At the optB86b-vdW level, CoPdO2 delafossite shows an isotropic shear modulus of 88.1 GPa, an isotropic Young's modulus of 233 GPa, an isotropic Poisson's ratio of 0.322, an elastic constant C11 of 324 GPa, an elastic constant C12 of 128 GPa and an elastic constant C13 of 141 GPa.
According to DFT (PBE), alpha-Sn (Fd-3m, No. 227) has a theoretical band gap of 0.00 eV. In experiments on it, the band gap is 0.0 eV (α, 300 K).
At the DFT-LDA level, zinc-blende BAs (remark: of the electrons alone, at long wavelengths) shows a refractive index of 3.11 and a birefringence of 0.000. In experiments on it, the refractive index is 3.04 (zincblende, at 908 nm).
At the G0W0 and the Bethe-Salpeter equation, for the lowest exciton, which may be dark or indirect level, NaInO2 (R-3m, No. 166) (on the r2SCAN structure) (remark: estimated for the indirect exciton, with the direct one at 3.99 eV) shows a theoretical optical gap of 3.91 eV. Experimentally, it has an optical gap of 3.85 eV (from a Tauc plot, at an unstated temperature, by diffuse reflectance, on a powder).
At the B3LYP level, rock-salt ZrC (Fm-3m, No. 225) shows a lattice constant a of 4.735 Å. Experiment gives it a = 4.67 Å (face-centred cubic).
At the HSEsol level, α-SrSiO3 (C2/c) shows a volume of 14.6 Å³/atom. As measured, it has a volume of 14.87 Å³/atom (293 K, diffraction).
At the r2SCANh level, NaIn(TeO3)2 (Pbca) shows a theoretical band gap of 4.31 eV.
According to PBE0, triclinic CuWO4 has an elastic constant C33 of 186 GPa, an elastic constant C44 of 79.0 GPa and an elastic constant C66 of 72.8 GPa.
At the DFT (r2SCAN) level, Sr2AlNbO6 (Fm-3m) shows a formation energy of -3.29 eV/atom.
According to vdW-DF2, hcp Mg (P63/mmc) (remark: without LO-TO splitting) has a highest zone-center phonon of 232 cm-1. When it is measured, the highest zone-centre phonon is 7.23 THz (hcp, 290 K, Γ3+ mode, from force-constant fit to measured phonon data).
According to r2SCAN+rVV10, rock-salt ZrN (Fm-3m, No. 225) has an elastic constant C33 of 571 GPa, an elastic constant C44 of 126 GPa and an elastic constant C66 of 126 GPa. As measured, it has a C44 of 138 GPa (295 K, neutron scattering).
At the DFT-LDA level, zinc-blende AlN (remark: without LO-TO splitting) shows a highest zone-center phonon of 664 cm-1. Measurements on AlN (F-43m) find a highest zone-centre phonon of 646 cm⁻¹ (film, infrared spectroscopic ellipsometry).